DFT results

| Formula | Space group | Theory | Result | measured |
|---|---|---|---|---|
| BeSnAs2 | R3m, rhombohedral | PET-MAD-S 1.6 (machine-learned potential) | C44 34.33 GPa | - |
| lonsdaleite (carbon) | - | CHGNet 0.3.0 (machine-learned potential) | C44 161.1 GPa; VRH Poisson's ratio 0.252; hardness (Vickers, empirical estimate) 30.66 GPa; longitudinal acoustic velocity (polycrystalline average) 13.26 km/s; polycrystalline shear wave velocity 7.636 km/s; elastic Debye temperature θD 1411 K | C (diamond, Fd-3m): Poisson's ratio = 0.07 (298 K), Knoop hardness = 103 GPa, longitudinal speed of sound = 18.2 km/s (298 K), transverse speed of sound = 12.3 km/s (derived from measured elastic constants), Debye temperature = 2240 K (0 K) |
| LuInGa2O6 | P-3m1, trigonal | SevenNet-0+D3(BJ) (machine-learned potential) | C44 87.83 GPa; VRH Poisson's ratio 0.324; longitudinal acoustic velocity (polycrystalline average) 5.964 km/s; polycrystalline shear wave velocity 3.043 km/s; elastic Debye temperature θD 445.2 K | - |
| CoFe | P-6m2 | EAM (force field) | C44 45.40 GPa; VRH Poisson's ratio 0.378; longitudinal acoustic velocity (polycrystalline average) 5.000 km/s; polycrystalline shear wave velocity 2.218 km/s; elastic Debye temperature θD 332.4 K | - |
| rutile SnO2 | P42/mnm | MACE-MPA-0 (machine-learned potential) | C44 86.03 GPa; VRH Poisson's ratio 0.290; longitudinal acoustic velocity (polycrystalline average) 6.558 km/s; polycrystalline shear wave velocity 3.564 km/s; elastic Debye temperature θD 509.6 K | C44 = 103 GPa (single crystal, ultrasonic pulse superposition), Poisson's ratio = 0.29 (single crystal, Voigt-Reuss-Hill average of ultrasonic elastic constants), longitudinal speed of sound = 7.046 km/s (single crystal, Voigt-Reuss-Hill average of ultrasonic elastic constants), transverse speed of sound = 3.809 km/s (single crystal, Voigt-Reuss-Hill average of ultrasonic elastic constants), Debye temperature = 563 K (rutile) |
| hcp Ir | P63/mmc | PET-OMat-S (machine-learned potential) | C44 72.99 GPa; VRH Poisson's ratio 0.338; longitudinal acoustic velocity (polycrystalline average) 4.765 km/s; polycrystalline shear wave velocity 2.356 km/s; elastic Debye temperature θD 322.4 K | Ir (Fm-3m): Poisson's ratio = 0.26, longitudinal speed of sound = 5.38 km/s (298 K); Ir (fcc): Debye temperature = 420 K (approximate); Ir (fcc, Fm-3m): transverse speed of sound = 3050 m/s |
| ordered Ge0.8Sn0.2 | I-4m2, tetragonal | GFN1-xTB (tight binding) | C44 33.34 GPa; VRH Poisson's ratio 0.320; hardness (Vickers, empirical estimate) 4.175 GPa; longitudinal acoustic velocity (polycrystalline average) 4.452 km/s; polycrystalline shear wave velocity 2.291 km/s; elastic Debye temperature θD 258.5 K | - |
| InGa2Sb3 | P3m1, trigonal | PET-OMat-S (machine-learned potential) | C44 20.07 GPa; VRH Poisson's ratio 0.266; hardness (Vickers, empirical estimate) 3.299 GPa; longitudinal acoustic velocity (polycrystalline average) 3.591 km/s; polycrystalline shear wave velocity 2.027 km/s; elastic Debye temperature θD 210.9 K | - |
| Hg3SSeTe | P3m1, trigonal | PBE+D3 | C44 8.21 GPa; VRH Poisson's ratio 0.398; longitudinal acoustic velocity (polycrystalline average) 2.792 km/s; polycrystalline shear wave velocity 1.151 km/s; elastic Debye temperature θD 124.6 K | - |
| Co3GaSnS2 | R-3m, rhombohedral | PET-OMat-S (machine-learned potential) | C44 55.04 GPa | - |
| LiMgAuSn | F-43m | PBEsol | C44 43.89 GPa; VRH Poisson's ratio 0.373 | - |
| BaFCl | P4/nmm, tetragonal | SevenNet-l3i5 (machine-learned potential) | C44 15.03 GPa; VRH Poisson's ratio 0.318; longitudinal acoustic velocity (polycrystalline average) 3.667 km/s; polycrystalline shear wave velocity 1.896 km/s; elastic Debye temperature θD 218.1 K | C44 = 20.4 GPa (sound velocities) |
| CdZn3S2Se2 | R3m, rhombohedral | Stillinger-Weber (force field) | C44 30.12 GPa; VRH Poisson's ratio 0.301; longitudinal acoustic velocity (polycrystalline average) 4.897 km/s; polycrystalline shear wave velocity 2.611 km/s; elastic Debye temperature θD 307.7 K | - |
| HfTiNiSi2 | I-4m2, tetragonal | SevenNet-l3i5 (machine-learned potential) | C44 47.52 GPa; VRH Poisson's ratio 0.398 | - |
| hexagonal zinc telluride | P63mc, hexagonal | Stillinger-Weber (force field) | C44 18.49 GPa; VRH Poisson's ratio 0.327; longitudinal acoustic velocity (polycrystalline average) 3.719 km/s; polycrystalline shear wave velocity 1.888 km/s; elastic Debye temperature θD 206.5 K | ZnTe (F-43m): Poisson's ratio = 0.3, longitudinal speed of sound = 3.8 km/s (298 K), Debye temperature = 223.2 K (0 K value from elastic constants) |
| Ca3Ag3P2As | P-6 | PET-OMat-S (machine-learned potential) | C44 39.60 GPa | - |
| Al | Fm-3m | r2SCAN | C44 44.77 GPa | C44 = 28.5 GPa (cubic, single crystal, 298 K) |
| Hf2Zr2C3N | R-3m, rhombohedral | PET-OMat-S (machine-learned potential) | C44 170.4 GPa; VRH Poisson's ratio 0.209; longitudinal acoustic velocity (polycrystalline average) 6.824 km/s; polycrystalline shear wave velocity 4.140 km/s; elastic Debye temperature θD 585.2 K | - |
| In3Au2CuSn6 | P-3m1, trigonal | PET-OMat-S (machine-learned potential) | C44 11.20 GPa; VRH Poisson's ratio 0.376; longitudinal acoustic velocity (polycrystalline average) 2.332 km/s; polycrystalline shear wave velocity 1.039 km/s; elastic Debye temperature θD 116.0 K | - |
| HfTa3Al2C2 | P3m1, trigonal | MACE-MPA-0 (machine-learned potential) | C44 117.5 GPa; VRH Poisson's ratio 0.253; longitudinal acoustic velocity (polycrystalline average) 5.465 km/s; polycrystalline shear wave velocity 3.142 km/s; elastic Debye temperature θD 422.0 K | - |
| copper | - | r2SCAN | C44 91.80 GPa; VRH Poisson's ratio 0.342; longitudinal acoustic velocity (polycrystalline average) 5.105 km/s; polycrystalline shear wave velocity 2.499 km/s; elastic Debye temperature θD 371.0 K | C44 = 75.4 GPa (at room temperature, by averaging published measurements, on single crystals), Poisson's ratio = 0.35 (fcc), longitudinal speed of sound = 5.01 km/s (approximate), transverse speed of sound = 2325 m/s (293 K), Debye temperature = 343 K (compiled low-temperature limit) |
| MnFePdNi9 | P4mm, tetragonal | PET-OMat-S (machine-learned potential) | C44 120.5 GPa; VRH Poisson's ratio 0.293; longitudinal acoustic velocity (polycrystalline average) 5.738 km/s; polycrystalline shear wave velocity 3.105 km/s; elastic Debye temperature θD 457.9 K | - |
| SbSc3O6 | R3 | SevenNet-l3i5+D3(BJ) (machine-learned potential) | C44 60.45 GPa; VRH Poisson's ratio 0.305; longitudinal acoustic velocity (polycrystalline average) 6.413 km/s; polycrystalline shear wave velocity 3.395 km/s; elastic Debye temperature θD 487.4 K | - |
| ordered Al0.5Ga0.5N | R-3m, rhombohedral | MACE-MPA-0 (machine-learned potential) | C44 103.1 GPa; VRH Poisson's ratio 0.256; longitudinal acoustic velocity (polycrystalline average) 8.326 km/s; polycrystalline shear wave velocity 4.772 km/s; elastic Debye temperature θD 755.9 K | - |